zinc-blende CdTe (space group F-43m) by PBEsol -> calculated band gap 0.64 eV [expt.: band gap 1.56 eV (zincblende, 300 K)]
B1 FLi (110), 7.2 Å thick by LDA (VWN) -> calculated band gap 6.30 eV [expt.: bulk FLi (Fm-3m): band gap 13.6 eV (direct)]
wurtzite GeSi (10-10) (space group P63mc), 13.6-Å-thick slab passivated with hydrogen by HSE06@PBE (remark: doubtful: the k-mesh, or the interpolation on it, may be too coarse) -> calculated band gap 1.34 eV [expt.: Si0.5Ge0.5 (alloy, amorphous): optical gap 1.43 eV (film, hydrogenated a-Si,Ge:H, about 50 at.% Ge, magnetron sputtered, Tauc plot)]
hexagonal Y2O2S (space group P-3m1), (11-20) surface, 5.6 Å film by PBEsol -> calculated band gap 2.06 eV [expt.: bulk Y2O2S (P-3m1): band gap 4.6 eV]
rh-In2O3 (0001), 9.7 Å thick by r2SCAN+D4 -> calculated band gap 1.96 eV [expt.: bulk In2O3 (corundum (α), R-3c): optical gap 3.7 eV]
CdGeV6 (space group Pm-3) by r2SCAN -> calculated band gap 0.00 eV
CdO (space group F-43m), (110) surface, 14.6 Å film by PBE+D3(BJ) -> calculated band gap 0.35 eV [expt.: bulk CdO (Fm-3m): optical gap 2.3 eV (direct)]
beta-Ge3N4 (0001), 4.6 Å thick by HSE06@PBE -> calculated band gap 1.44 eV
chalcopyrite CuGaS2 by LDA -> calculated band gap 0.79 eV [expt.: band gap 2.44 eV (chalcopyrite)]
B4 OZn (10-10), 14.2 Å thick by PBEsol -> calculated band gap 1.01 eV [expt.: bulk OZn (wurtzite, P63mc): band gap 3.38 eV]
ilmenite-type GeMgO3 (11-20) (space group R-3), 7.4 Å thick by PBE -> calculated band gap 2.80 eV [expt.: bulk GeMgO3 (Pbca): optical gap 5.68 eV (polycrystal, 295 K, diffuse reflectance)]
InN3Sc2 (100) (space group C2/m), 9.5 Å thick by LDA (remark: doubtful: the gap is so narrow that the bands may be crossed or inverted) -> calculated band gap 0.13 eV
AlBMo MAB phase (001), 9.3 Å thick by PBE -> calculated band gap 0.00 eV [expt.: bulk AlBMo (Cmcm): band gap 0 eV (a metal, no gap)]
AlGaIn2Se6 (space group Cm), freestanding sheet, 2L by LDA -> calculated band gap 0.94 eV
hexagonal ILi (10-10), 11.9 Å thick by PBE+D2 -> calculated band gap 4.39 eV [expt.: ILi (P63mc): optical gap 6.12 eV (film, exciton spectrum)]
Ga3In2P5 (010) (space group Cm), 8.0 Å thick by r2SCAN -> calculated band gap 1.59 eV [expt.: Ga0.6In0.4P (alloy, F-43m): optical gap 1.85 eV (continuous film 3-3.5 nm thick on GaP(111), ion-implanted and annealed, light absorption edge extrapolation)]
Al3Ga2N6Sc (space group C2/m) by PBE -> calculated band gap 2.75 eV
rock-salt AgCl (001), 16.3 Å thick by r2SCAN+rVV10 -> calculated band gap 1.46 eV [expt.: bulk AgCl (Fm-3m): band gap 3.33 eV (approximate)]
hcp Pb (0001) (space group P63/mmc), 11.7 Å thick by PBEsol -> calculated band gap 0.00 eV [expt.: bulk Pb (Fm-3m): band gap 0 eV (a metal, no gap)]
NRe2 (space group P63/mmc) by PBE -> calculated band gap 0.00 eV
Li3Sb (11-20) (space group P63/mmc), 6.8 Å thick by HSE06@PBE -> calculated band gap 1.38 eV [expt.: Li3Sb (hexagonal, P63/mmc): band gap 1.0 eV (n-type photocathode)]
ZrO2 (space group P42/nmc), (100) surface, 5.4 Å film by PBE0@PBE -> calculated band gap 5.15 eV [expt.: bulk ZrO2 (tetragonal, P42/nmc): band gap 5.8 eV]
Al3PAs2 (space group I-4m2), (100) surface, 4.0 Å film by HSE06@PBE -> calculated band gap 2.80 eV
Cu2LaNi3 (space group P6/mmm) by SCAN -> calculated band gap 0.00 eV [expt.: band gap 0 eV (Haucke compound, a metal, no gap)]